{"formula": "PbSnSe₂", "sg": "R3̄m", "case": "(112̄0)-oriented surface, 4.3 Å film", "xc": "PBEsol", "calculated smallest valence-to-conduction band gap at the same k-point [eV]": 1.344}
{"formula": "CdHg₂Zn₂Se₅", "sg": "I4̄m2", "case": "(100)-oriented surface, 8.3 Å film", "xc": "HISS", "calculated smallest valence-to-conduction band gap at the same k-point [eV]": 2.050}
{"formula": "Cd₄HgSeTe₄", "sg": "Imm2", "case": "(100)-oriented surface, 9.1 Å film", "xc": "HSE06", "calculated smallest valence-to-conduction band gap at the same k-point [eV]": 1.959}
{"formula": "K₂HgGeSe₄", "sg": "I4̄2m", "case": "(100)-oriented surface, 4.0 Å film", "xc": "HSE06", "calculated smallest valence-to-conduction band gap at the same k-point [eV]": 3.028}
{"formula": "NaAuC₂", "sg": "P4/mmm", "xc": "TASK", "calculated smallest valence-to-conduction band gap at the same k-point [eV]": 2.225}
{"formula": "TiSe₂", "sg": "Fd3̄m", "case": "(001)-oriented surface, 7.5 Å film", "xc": "HSE06", "calculated smallest valence-to-conduction band gap at the same k-point [eV]": 0.488, "measured": "TiSe2 (P-3c1): band gap = 0.11 eV (film, 2 layers, 10 K, ARPES)"}
{"formula": "Ge₂Si₂C", "sg": "Cm", "case": "(010)-oriented surface, 7.2 Å film", "xc": "PBEsol", "remark": "doubtful: the gap is so narrow that the bands may be crossed or inverted", "calculated smallest valence-to-conduction band gap at the same k-point [eV]": 0.178}
{"formula": "SnSi3", "sg": "Pmmn", "case": "(100) surface, 8.1 Å film, hydrogen-capped", "xc": "HSE06", "calculated smallest valence-to-conduction band gap at the same k-point [eV]": 1.853}
{"formula": "TlCdSbCl₆", "sg": "P312", "case": "(112̄0)-oriented surface, 10.2 Å film", "xc": "HSE06", "calculated smallest valence-to-conduction band gap at the same k-point [eV]": 4.339}
{"formula": "MgBi2O6", "sg": "P42/mnm", "case": "(001) surface, 4.9 Å film", "xc": "MVS", "calculated smallest valence-to-conduction band gap at the same k-point [eV]": 1.526, "measured": "bulk MgBi2O6 (trirutile, P42/mnm): band gap = 1.66 eV (powder, UV-Vis diffuse reflectance)"}
{"formula": "Hg₃Zn₂Se₂Te₃", "sg": "Cm", "case": "(010)-oriented surface, 4.3 Å film", "xc": "HSE06", "calculated smallest valence-to-conduction band gap at the same k-point [eV]": 2.401}
{"formula": "Mo₂SeTe₃", "sg": "Cm", "case": "2D form, 1 layer", "xc": "HSE06", "calculated smallest valence-to-conduction band gap at the same k-point [eV]": 1.580, "harmonic average of the effective mass of holes over crystal directions [m_0]": 0.608}
{"formula": "SrTeO4", "case": "(100) film, about 8 Å thick", "xc": "HSE06", "calculated smallest valence-to-conduction band gap at the same k-point [eV]": 2.991}
{"formula": "BaSeS", "sg": "Cmcm", "xc": "HSE06+D3", "calculated smallest valence-to-conduction band gap at the same k-point [eV]": 2.124}
{"formula": "AcOH", "sg": "F4̄3m", "case": "(110)-oriented surface, 8.3 Å film", "xc": "PBEsol", "calculated smallest valence-to-conduction band gap at the same k-point [eV]": 3.161}
{"formula": "LaAgOSe", "sg": "P4/nmm", "case": "(100)-oriented surface, 4.1 Å film", "xc": "LDA", "calculated smallest valence-to-conduction band gap at the same k-point [eV]": 1.086}
{"formula": "Rb₂HgGeSe₄", "sg": "I4̄2m", "xc": "HSE06", "calculated smallest valence-to-conduction band gap at the same k-point [eV]": 2.649, "harmonic average of the effective mass of holes over crystal directions [m_0]": 0.742}
{"formula": "Hg2SiS4", "sg": "I-42m", "xc": "r2SCAN+D3(BJ)", "calculated smallest valence-to-conduction band gap at the same k-point [eV]": 1.736}
{"formula": "Sn₂S₃Se", "sg": "Cm", "case": "2D form, 2 layers", "xc": "HSE06@PBE", "calculated smallest valence-to-conduction band gap at the same k-point [eV]": 1.826}
{"formula": "KNaPH", "sg": "P3m1", "case": "(112̄0)-oriented surface, 9.9 Å film", "xc": "r2SCAN+D3(BJ)-ATM", "calculated smallest valence-to-conduction band gap at the same k-point [eV]": 1.338}
{"formula": "K₂CdGeO₄", "sg": "I4̄", "case": "(100)-oriented surface, 5.9 Å film", "xc": "LDA", "calculated smallest valence-to-conduction band gap at the same k-point [eV]": 2.032}
{"formula": "BaN₆", "sg": "P2₁/m", "case": "(010)-oriented surface, 6.5 Å film", "xc": "PBEsol", "calculated smallest valence-to-conduction band gap at the same k-point [eV]": 3.841}
{"formula": "Rb₂PdF₆", "sg": "Fm3̄m", "case": "(111)-oriented surface, 9.9 Å film", "xc": "HSE06", "calculated smallest valence-to-conduction band gap at the same k-point [eV]": 4.817}
{"formula": "AsSBr", "sg": "P21/m", "case": "sheet, 3 layers", "xc": "HSE06+D3", "calculated smallest valence-to-conduction band gap at the same k-point [eV]": 2.098}
{"formula": "InGaAlP₃", "sg": "Cmc2₁", "xc": "GAM", "calculated smallest valence-to-conduction band gap at the same k-point [eV]": 1.875}
{"formula": "Cu2SnS3", "sg": "Fdd2", "xc": "HSE06", "calculated smallest valence-to-conduction band gap at the same k-point [eV]": 0.526}
{"formula": "BaAuZnIn", "sg": "R3m", "case": "(11-20) surface, 4.5 Å film", "xc": "HSE06", "remark": "doubtful: the gap is so narrow that the bands may be crossed or inverted", "calculated smallest valence-to-conduction band gap at the same k-point [eV]": 0.235}
{"formula": "TeO3", "sg": "R-3c", "case": "(10-10) surface, 4.3 Å film", "xc": "r2SCAN+D4", "remark": "doubtful: the cells may differ in a second way, such as a distortion that only some of them made, so their differences needn't come from the stated change", "calculated smallest valence-to-conduction band gap at the same k-point [eV]": 2.159}
{"formula": "Ag₂HgSiSe₄", "sg": "I4̄2m", "case": "(100)-oriented surface, 8.8 Å film", "xc": "WC", "calculated smallest valence-to-conduction band gap at the same k-point [eV]": 0.355}
{"formula": "ullmannite-type IrSbSe", "case": "(001)-oriented surface, 6.2 Å film", "xc": "GW (G0W0 from r2SCAN)", "calculated smallest valence-to-conduction band gap at the same k-point [eV]": 1.014}
{"formula": "Ga₂PSb", "sg": "Cm", "xc": "MS-B86bl", "calculated smallest valence-to-conduction band gap at the same k-point [eV]": 0.537}
{"formula": "In2Al3P5", "sg": "C2", "case": "(100) surface, 13.3 Å film", "xc": "PBEsol+D3(BJ)", "calculated smallest valence-to-conduction band gap at the same k-point [eV]": 1.298}